DFT results

Within GGA-PBEsol, double perovskite Ba2CoMoO6 is found to have a density of states within about 0.2 eV of the Fermi level of 0.454 states/eV per atom, a spin polarisation near the Fermi level of -100 % and a largest spin moment on one atom of 2.579 μB. Measurements on Ba2CoMoO6 (Fm-3m) find an ordered moment of 2 μB (for Co, 4 K, neutron diffraction). Within GGA-PBE, rock-salt rubidium fluoride (space group Fm-3m, No. 225) (-3% biaxial strain in the (110) plane, other dimensions held) (remark: doubtful) is found to have a hole mass (harmonic mean over directions) of 2.663 m_e. Fe6SnAs (space group P-6m2) (-3% biaxial strain in the (0001) plane) was studied in CHGNet 0.3.0 (machine-learned potential), where its energy relative to the unstrained cell equals 10.80 meV/atom and its mean in-plane stress, positive in tension equals -4.833 GPa. Within PBE0@PBE, a 2D slab of PbZnTe2 (-0.5% biaxial strain in its plane) is found to have a calculated band gap of 2.47 eV. Within SCAN, ScP2S4I (space group P4/mmm, No. 123) (at 4.5 GPa) is found to have a calculated band gap of 0.00 eV. Within DFT-LDA, MgZn7O8 (space group Pm) (+0.8% uniaxial strain along [010]) is found to have a mean electron mass of 0.17 electron masses. ordered Mg0.2Zn0.8S (space group R3m, No. 160) was studied in PW91, where its energy of formation equals -0.97 eV per atom. InGaSSe (space group P-6m2, No. 187) was studied in PBE+D3(BJ) (remark: without LO-TO splitting), where its top optical phonon equals 318 cm⁻¹. VFe2Al (space group Fm-3m, No. 225) (-1% biaxial strain in the (110) plane) was studied in SevenNet-l3i5 (machine-learned potential), where its lowest optical phonon at the zone centre (negative if imaginary) equals 205.1 cm⁻¹. NaLaHfSnO6 (space group I-4) (+1.6% uniaxial strain along [110]) was studied in r²SCAN, where its lattice constant c equals 8.151 Å, its density equals 7.010 g/cm³, its mean distance to the nearest neighbour equals 2.149 Å, its shortest distance from La to its first shell of neighbours equals 2.469 Å, its longest distance from La to its first shell of neighbours equals 2.472 Å and its mean transverse strain equals -0.335 %. In2Al2N3P (space group Pmm2) (+2.25% biaxial strain in the (001) plane, other dimensions held) was studied in r²SCAN, where its density of states within about 0.2 eV of the Fermi level equals 0.060 states/eV per atom, its energy relative to the unstrained cell equals 13.37 meV/atom and its mean in-plane stress, positive in tension equals 6.268 GPa. Within GGA-PBEsol, diamond-cubic Ge (space group Fd-3m) is found to have a lattice constant a of 5.687 Å, a density of 5.247 g/cm³ and a mean distance to the nearest neighbour of 2.462 Å. Experimentally, it has a = 5.658 Å (diamond, table headed low temperature) and a density of 5.323 g/cm³ (at STP). YAlO3 (space group R32) was studied in MACE-MPA-0+D3(BJ) (machine-learned potential), where its bulk modulus equals 181 GPa. Measurements on YAlO3 (Pnma) find a bulk modulus of 192 GPa (isothermal equation of state from diffraction to 8.8 GPa). Within GGA-PBE, Sr2SbVO6 (space group Pm, No. 6) (+2% uniaxial strain along [100]) is found to have a volume of 16.4 Å³ per atom. NaAgF2 (space group P4/mmm, No. 123) was studied in GGA-PBEsol, where its volume equals 13.9 Å³ per atom. Ta6CN2 (space group C2/m) was studied in PET-OMat-S (machine-learned potential), where its bulk modulus equals 252 GPa. MgMnSeTe (space group Pm) was studied in GGA-PBEsol, where its lattice constant a equals 6.870 Å, its lattice constant b equals 3.947 Å, its lattice constant c equals 6.875 Å, its density equals 5.406 g/cm³, its mean distance to the nearest neighbour equals 2.738 Å and its β of the conventional cell equals 109.6 °. ordered Si0.5Ge0.5 (space group P63/mmc, No. 194) was studied in PET-MAD-S 1.6 (machine-learned potential), where its volume equals 17.7 Å³ per atom. Within MACE-MPA-0 (machine-learned potential), MgCd2CoO4 (space group P3m1, No. 156) (remark: not the ground state) is found to have a volume of 14.5 Å³ per atom. Within MACE-MPA-0 (machine-learned potential), Zr3Fe4Sb2 (space group P-62m, No. 189) (+1.5% uniaxial strain along [11-20]) is found to have an energy relative to the unstrained cell of 1.409 meV/atom and a uniaxial stress, positive in tension of 1.689 GPa. WMo3N4 (space group Imm2) was studied in DFT-LDA, where its lattice constant a equals 2.836 Å, its lattice constant b equals 11.30 Å, its lattice constant c equals 4.911 Å, its density equals 11.14 g/cm³, its mean distance to the nearest neighbour equals 2.149 Å and its shortest distance from Mo to its first shell of neighbours equals 2.153 Å. In5Al3P7As (space group Cm, No. 8) was studied in GFN1-xTB (tight binding), where its volume equals 24.4 Å³ per atom. Within GGA-PBE, VNCl (space group Cmmm, No. 65) is found to have a lowest optical phonon at the zone centre (negative if imaginary) of -416.6 cm⁻¹. Within r²SCAN+D4, epsilon-InSe (space group P-6m2) is found to have an energy relative to the P63/mmc structure of -0.04 meV/atom. AgBiNF (space group P3m1, No. 156) was studied in PBE+D3(BJ), where its density equals 7.932 g/cm³, its mean distance to the nearest neighbour equals 2.208 Å, its lattice constant a equals 3.510 Å, its lattice constant c equals 6.866 Å and its mean distance from the Ag site to its 3 nearest neighbours equals 2.103 Å. Within optB88-vdW, WMo2ReS8 (space group P3m1, No. 156) (+1% biaxial strain in the (0001) plane) is found to have a spin polarisation near the Fermi level of 15.51 % and a largest spin moment on one atom of 0.391 μB. Within PBE0, Rh2O3(III)-type indium sesquioxide (+1.5% shear strain between [100] and [001]) is found to have a calculated smallest direct gap of 3.349 eV. As measured, unstrained In2O3 (cubic bixbyite, Ia-3) has a band gap of 2.7 eV (single crystal, photoemission). NbRh3 (space group Pm-3m, No. 221) was studied in GGA-PBEsol, where its volume equals 14.2 Å³ per atom. When it is measured, the volume is 14.43 Å³/atom (diffraction). Within SevenNet-l3i5 (machine-learned potential), SrCaRu2O6 (space group I-42m) (+1% biaxial strain in the (001) plane) is found to have a volume of 12.3 Å³ per atom. Within PET-OMAD-S (machine-learned potential), BaSrZrNbO6 (space group P4mm, No. 99) (+2.4% biaxial strain in the (100) plane) is found to have a volume of 14.3 Å³ per atom. Within PBE+U, Na3CoB3O7 (space group P-1, No. 2) is found to have a largest spin moment on one atom of 2.700 μB. Within DFT-LDA, LiBiO2 (space group P-6m2, No. 187) is found to have a volume of 15.5 Å³ per atom. As measured, LiBiO2 (Ibam) has a volume of 14.51 Å³/atom (diffraction).